Calculated properties

Within r²SCAN, Ge2As2O7 (space group No. 2) is found to have a mean atomic volume of 16 A^3/atom.
CoThGe2 (space group No. 71) was studied in r²SCAN, where its mean atomic volume equals 19 A^3/atom.
W2Ta2KN5 (space group No. 187) was studied in PBEsol, where its mean atomic volume equals 11 A^3/atom.
Cu2KSiS4 (space group No. 57) was studied in r²SCAN, where its mean atomic volume equals 24 A^3/atom.
Within r²SCAN, Ti15ScO32 (space group No. 119) is found to have a mean atomic volume of 12 A^3/atom.
Within r²SCAN, Re2B2C (space group P63/mmc) is found to have a mean atomic volume of 9 A^3/atom.
CsTa3WSi8N16 (space group P-6m2) was studied in r²SCAN, where its mean atomic volume equals 13 A^3/atom.
Al6Cu7Rh (space group No. 156) was studied in r²SCAN, where its mean atomic volume equals 13 A^3/atom.
AlCoAcLaO6 (space group No. 131) was studied in r²SCAN, where its mean atomic volume equals 11 A^3/atom.
Within r²SCAN, Mn2Co2Ni2SnGe (space group P-4m2) is found to have a mean atomic volume of 13 A^3/atom.
Within LDA, GeSe (space group Pnma) is found to have a mean atomic volume of 22 A^3/atom.
Within r²SCAN, K4Ta2Se9 (space group P-1) is found to have a mean atomic volume of 32 A^3/atom.
Within PBEsol, NiMo3Ge4 (space group No. 146) is found to have a mean atomic volume of 15 A^3/atom.
Within r²SCAN, LaSiO3 (space group P21/c) (no spin) is found to have a mean atomic volume of 18 A^3/atom.
ZnHgMg34Se36 (space group No. 164) was studied in r2SCAN+rVV10, where its mean atomic volume equals 20 A^3/atom.
Within r²SCAN, Pb2Pt6Si (space group No. 189) is found to have a mean atomic volume of 18 A^3/atom.
Pd6Ge2Te (space group No. 62) was studied in r2SCAN+rVV10, where its mean atomic volume equals 16 A^3/atom.
CoHPO3 (space group No. 148) was studied in r2SCAN+U+rVV10, where its mean atomic volume equals 11 A^3/atom.
PaAlBr8 (space group No. 6) was studied in r²SCAN, where its mean atomic volume equals 37 A^3/atom.
Within r2SCAN+U, CrAlNiO4 (space group No. 74) is found to have a mean atomic volume of 10 A^3/atom.
Within r²SCAN, YTm2SiO5N (space group No. 36) is found to have a mean atomic volume of 13 A^3/atom.
Within r²SCAN, Na3PO3S (space group No. 161) is found to have a mean atomic volume of 15 A^3/atom.
α-Fe2O3 (space group R-3c) was studied in r2SCAN+U, where its mean atomic volume equals 10 A^3/atom. Experiment gives it a volume of 10.06 Å³/atom (diffraction).
AlZnSbTe (space group No. 17) was studied in r2SCAN+rVV10, where its mean atomic volume equals 29 A^3/atom.
Within r²SCAN, OsLa2Se (space group No. 166) is found to have a mean atomic volume of 28 A^3/atom.
RhFe2BO6 (space group No. 14) was studied in r2SCAN+U, where its mean atomic volume equals 10 A^3/atom.
Tl2MgO4 (space group P4122) was studied in r²SCAN, where its mean atomic volume equals 14 A^3/atom.
W2BiSe4Br3 (space group No. 149) was studied in r²SCAN, where its mean atomic volume equals 28 A^3/atom.
Within HSE06, AlKP2 (space group No. 20) is found to have a mean atomic volume of 25 A^3/atom.
HfPaO4 (space group No. 13) was studied in r²SCAN, where its mean atomic volume equals 13 A^3/atom.
Within r²SCAN, calcite (calcium carbonate) is found to have a mean atomic volume of 12 A^3/atom. Experiment gives it a volume of 12.27 Å³/atom (diffraction).
Ti2Sc2O5Se2 (space group No. 139) was studied in r²SCAN, where its mean atomic volume equals 15 A^3/atom.